Task: estimate the PBEsol result for BeSTe4 [I-4].
Answer: density ρ 5.692 g/cm^3, mean nearest-neighbour distance 2.468 Å, cell parameter a 5.533 Å, unit-cell parameter c 10.51 Å and avg. NN distance at the Te site (2 neighbors) 2.538 Å

Q: What does PBEsol give for cubic AlRu₃ [Fm3̄m]?
A: The density ρ is 10.08 g/cm^3, the mean nearest-neighbour distance is 2.604 Å, the cell parameter a is 6.014 Å and the avg. NN distance at the Ru site (8 neighbors) is 2.604 Å.

Q: What does PBEsol give for rhombohedral Nb₂ZrB₆ [R3̄m]?
A: The density ρ is 6.713 g/cm^3, the mean nearest-neighbour distance is 2.010 Å, the cell parameter a is 5.395 Å, the unit-cell parameter c is 10.06 Å, the average distance from Zr to its 12 nearest neighbors is 2.463 Å and the average distance from Nb to its 12 nearest neighbors is 2.458 Å.

Task: estimate the PBEsol result for rhombohedral ZnCdSeTe [R3m].
Answer: density ρ 5.680 g/cm^3, mean nearest-neighbour distance 2.587 Å, cell parameter a 4.273 Å, unit-cell parameter c 21.31 Å and avg. NN distance at the Cd site (4 neighbors) 2.713 Å

Experiment gives ScB2C2 (Pbam) a density of 3.35 g/cm³ (from unit cell).
Q: What does PBEsol give for tetragonal ScB₂C₂ [P4/mbm]?
A: The density ρ is 3.384 g/cm^3, the mean nearest-neighbour distance is 1.707 Å, the cell parameter a is 5.262 Å, the unit-cell parameter c is 3.211 Å and the avg. NN distance at the Sc site (16 neighbors) is 2.571 Å.

Measurements on Ga2La (P6/mmm) find a = 4.32, c = 4.416 Å (AlB2 type).
Task: estimate the PBEsol result for hexagonal Ga₂La [P6/mmm].
Answer: density ρ 6.684 g/cm^3, mean nearest-neighbour distance 2.743 Å, cell parameter a 4.272 Å, unit-cell parameter c 4.374 Å and avg. NN distance at the La site (12 neighbors) 3.297 Å

Q: What does PBEsol give for ScPb3Se4 [Pm-3m]?
A: The density ρ is 7.673 g/cm^3, the mean nearest-neighbour distance is 2.984 Å, the cell parameter a is 5.968 Å, the average distance from Sc to its 6 nearest neighbors is 2.984 Å and the average distance from Pb to its 6 nearest neighbors is 2.984 Å.

Task: estimate the PBEsol result for orthorhombic Ta₂Ti [Cmcm].
Answer: density ρ 13.19 g/cm^3, mean nearest-neighbour distance 2.814 Å, cell parameter a 3.274 Å, b 13.79 Å, unit-cell parameter c 4.570 Å and average distance from the Ta site to its first coordination shell 2.897 Å

Q: What does PBEsol give for cubic ordered AlAs₀.₇₅P₀.₂₅ [P4̄3m]?
A: The density ρ is 3.389 g/cm^3, the mean nearest-neighbour distance is 2.415 Å, the cell parameter a is 5.627 Å, the average distance from P to its 4 nearest neighbors is 2.393 Å and the average distance from As to its 4 nearest neighbors is 2.451 Å.

Q: What does PBEsol give for trigonal Pb₂CaP₂ [P3̄m1]?
A: The density ρ is 6.426 g/cm^3, the mean nearest-neighbour distance is 2.781 Å, the cell parameter a is 4.037 Å, the unit-cell parameter c is 9.456 Å and the avg. NN distance at the Pb site (7 neighbors) is 3.394 Å.

Q: What does PBEsol give for monoclinic SrBaNBr [P2/m]?
A: The density ρ is 5.043 g/cm^3, the mean nearest-neighbour distance is 2.840 Å, the cell parameter a is 6.923 Å, the b is 3.990 Å, the unit-cell parameter c is 7.942 Å and the ∠(a, c) of the conventional cell is 106.8 °.

Q: What does PBEsol give for cubic AlB₃As₄ [P4̄3m]?
A: The density ρ is 4.695 g/cm^3, the mean nearest-neighbour distance is 2.156 Å, the cell parameter a is 5.026 Å, the average distance from Al to its 4 nearest neighbors is 2.323 Å and the average distance from B to its 4 nearest neighbors is 2.132 Å.

In experiments on KBr (Fm-3m), the density is 2.75 g/cm³ (NaCl type, 293 K, X-ray) and a = 6.59 Å (rock salt, single crystal, X-ray diffraction).
Q: What does PBEsol give for rock-salt KBr [Fm-3m]?
A: The density ρ is 2.843 g/cm^3, the mean nearest-neighbour distance is 3.263 Å, the cell parameter a is 6.527 Å and the avg. NN distance at the K site (6 neighbors) is 3.263 Å.

Q: What does PBEsol give for TiNbCo6 [P-6m2]?
A: The density ρ is 9.085 g/cm^3, the mean nearest-neighbour distance is 2.441 Å, the cell parameter a is 5.063 Å, the unit-cell parameter c is 4.071 Å and the avg. NN distance at the Nb site (12 neighbors) is 2.542 Å.

Task: estimate the r2SCAN result for Al3N2P [Imm2].
Answer: density ρ 2.964 g/cm^3, mean nearest-neighbour distance 1.972 Å, cell parameter a 3.321 Å, b 10.08 Å, unit-cell parameter c 4.683 Å and average distance from the Al site to its first coordination shell 1.935 Å

Q: What does PBEsol give for Ba2ClF3 [Pn-3m]?
A: The density ρ is 4.422 g/cm^3, the mean nearest-neighbour distance is 2.818 Å, the cell parameter a is 6.509 Å, the average distance from F to its 4 nearest neighbors is 2.818 Å and the average distance from Cl to its 4 nearest neighbors is 2.818 Å.

Q: What does r2SCAN give for K4CdSb2 [R-3m]?
A: The density ρ is 2.701 g/cm^3, the mean nearest-neighbour distance is 3.189 Å, the cell parameter a is 6.057 Å, the unit-cell parameter c is 29.75 Å and the average distance from the Sb site to its first coordination shell is 2.660 Å.

Q: What does PBEsol give for monoclinic ordered Mg₀.₇₅Cd₀.₂₅Te [Cm]?
A: The density ρ is 4.296 g/cm^3, the mean nearest-neighbour distance is 2.790 Å, the cell parameter a is 16.86 Å, the b is 4.572 Å, the unit-cell parameter c is 7.900 Å and the ∠(a, c) of the conventional cell is 117.9 °.

Task: estimate the PBEsol result for rhombohedral ordered Al₀.₅Ga₀.₅N [R3̄m].
Answer: density ρ 5.856 g/cm^3, mean nearest-neighbour distance 2.054 Å, cell parameter a 2.924 Å, unit-cell parameter c 14.33 Å and avg. NN distance at the Al site (6 neighbors) 2.040 Å

Q: What does PBEsol give for cubic ordered Na₀.₂₅Li₀.₇₅ [Fm3̄m]?
A: The density ρ is 0.747 g/cm^3, the mean nearest-neighbour distance is 3.162 Å, the cell parameter a is 7.303 Å, the average distance from Li to its 8 nearest neighbors is 3.162 Å and the average distance from Na to its 8 nearest neighbors is 3.162 Å.

Task: estimate the PBEsol result for orthorhombic Al₃Ag [Cmmm].
Answer: density ρ 4.812 g/cm^3, mean nearest-neighbour distance 2.827 Å, cell parameter a 5.654 Å, b 8.060 Å, unit-cell parameter c 2.859 Å and avg. NN distance at the Ag site (12 neighbors) 2.845 Å

As measured, Pt3Lu (Pm-3m) has a = 4.027 Å (diffraction).
Q: What does PBEsol give for AuCu3-type Pt₃Lu?
A: The density ρ is 19.36 g/cm^3, the mean nearest-neighbour distance is 2.846 Å, the cell parameter a is 4.025 Å and the avg. NN distance at the Pt site (12 neighbors) is 2.846 Å.

As measured, SrTe (Fm-3m) has a density of 4.83 g/cm³ (rock-salt) and a = 6.66 Å (NaCl type, 298 K).
Q: What does PBEsol give for rock-salt SrTe [Fm-3m]?
A: The density ρ is 4.958 g/cm^3, the mean nearest-neighbour distance is 3.303 Å, the cell parameter a is 6.606 Å and the avg. NN distance at the Sr site (6 neighbors) is 3.303 Å.

In the lab, Lu (P63/mmc) shows a density of 9.842 g/cm³ (hcp, 298 K) and a = 3.5, c = 5.5 Å (293 K).
Task: estimate the PBEsol result for hexagonal close-packed lutetium.
Answer: density ρ 10.53 g/cm^3, mean nearest-neighbour distance 3.338 Å, cell parameter a 3.449 Å, unit-cell parameter c 5.358 Å and avg. NN distance at the Lu site (12 neighbors) 3.393 Å